| formula | space group | case | method | remark | result | expt. |
|---|---|---|---|---|---|---|
| Al<sub>2</sub>SbP | P-4m2 | - | DFT-PBEsol | - | highest Γ-point phonon frequency of the simulation cell 383.6 cm^-1; AlP–AlSb mixing energy (F-43m endmembers as reference) 70.30 meV/atom | - |
| NaLiO | F-43m | - | DFT-PBEsol | - | highest Γ-point phonon frequency of the simulation cell 467.1 cm^-1 | - |
| CaF2-type CoSi<sub>2</sub> | - | -1% uniaxial strain along [001] | optB88-vdW | - | DOS near E<sub>F</sub> (about ±0.2 eV) 0.354 states/eV per atom; mean Fermi speed 7.287 10⁵ m/s; total energy per atom referenced to zero strain 0.464 meV/atom; uniaxial stress (tension positive) -1.185 GPa | - |
| geikielite (MgTiO<sub>3</sub>) | R-3 | at 5 GPa | DFT-PBEsol | - | elastic stiffness c33 289.4 GPa; elastic stiffness c44 89.70 GPa; Poisson's ratio ν<sub>H</sub> in the Hill approximation 0.293; longitudinal sound speed in the polycrystalline material 8.953 km/s; transverse acoustic velocity v<sub>T</sub> in polycrystalline form 4.848 km/s; Debye temperature from elastic constants 749.5 K | MgTiO3 (R-3) at ambient pressure: Debye temperature = 687 K (from elastic constants, from the density and sound velocities measured by Liebermann); MgTiO3 (ilmenite structure, R-3) at ambient pressure: longitudinal speed of sound = 8.38 km/s (polycrystal), transverse speed of sound = 4.49 km/s (polycrystal) |
| LaAgPb<sub>2</sub> | P4/nmm | - | PET-OMAD-S (machine-learned potential) | - | G<sub>VRH</sub> 19.80 GPa; VRH Young's modulus 52.65 GPa; elastic stiffness c11 78.57 GPa; elastic stiffness c12 43.18 GPa; elastic stiffness c13 39.20 GPa; elastic stiffness c33 65.53 GPa | - |
| AlIn<sub>2</sub>N<sub>2</sub>P | I-4m2 | - | SevenNet-0 (machine-learned potential) | doubtful: it relaxed to a cell whose proportions differ from the given one's by over 8% | wavenumber of the lowest-lying optical phonon at the Brillouin zone centre (negative if imaginary) 58.03 cm^-1 | - |
| hexagonal close-packed Lu | - | at 2 GPa | DFT (r2SCAN) | - | V/N 28 Å³ per atom | Lu (P63/mmc) at ambient pressure: volume = 29.69 Å³/atom (diffraction) |
| Ni<sub>3</sub>Si | Pm-3m | -2.4% uniaxial strain along [110] | DFT-PBEsol | doubtful | DOS near E<sub>F</sub> (about ±0.2 eV) 0.444 states/eV per atom | - |
| AgTaW2 | Cmm2 | - | DFT-PBEsol | without LO-TO splitting | maximum zone-center phonon frequency (no LO-TO splitting) 202 cm^-1 | - |
| TiP-type ZrAs | P6<sub>3</sub>/mmc | +1.2% biaxial strain in the (0001) plane | DFT-PBE | - | DOS near E<sub>F</sub> (about ±0.2 eV) 0.321 states/eV per atom | - |
| rock-salt NaBr | Fm-3m | -2% uniaxial strain along [001] | WC | - | V/N 26 Å³ per atom | unstrained NaBr (Fm-3m): volume = 26.65 Å³/atom (305 K, diffraction) |
| NbP | Cmcm | - | RPBE | - | V/N 16 Å³ per atom | - |
| TaNbC<sub>2</sub> | P4/mmm | - | DFT (r2SCAN) | - | V/N 11 Å³ per atom | - |
| Y2C | R-3m | at 6 GPa | DFT-PBE | - | V/N 21 Å³ per atom | Y2C (R-3m) at ambient pressure: volume = 22.71 Å³/atom (diffraction) |
| NiRhAl<sub>2</sub> | P4/mmm | on the lattice of TiRhAl2 | DFT-PBEsol | - | computed VBM–CBM gap 0.0 eV | - |
| cubic ZrAl<sub>3</sub> | - | - | DFT-PBEsol | - | ρ(300 K) 9 μΩ-cm | ZrAl3 (I4/mmm): resistivity = 17 μΩ cm (293 K) |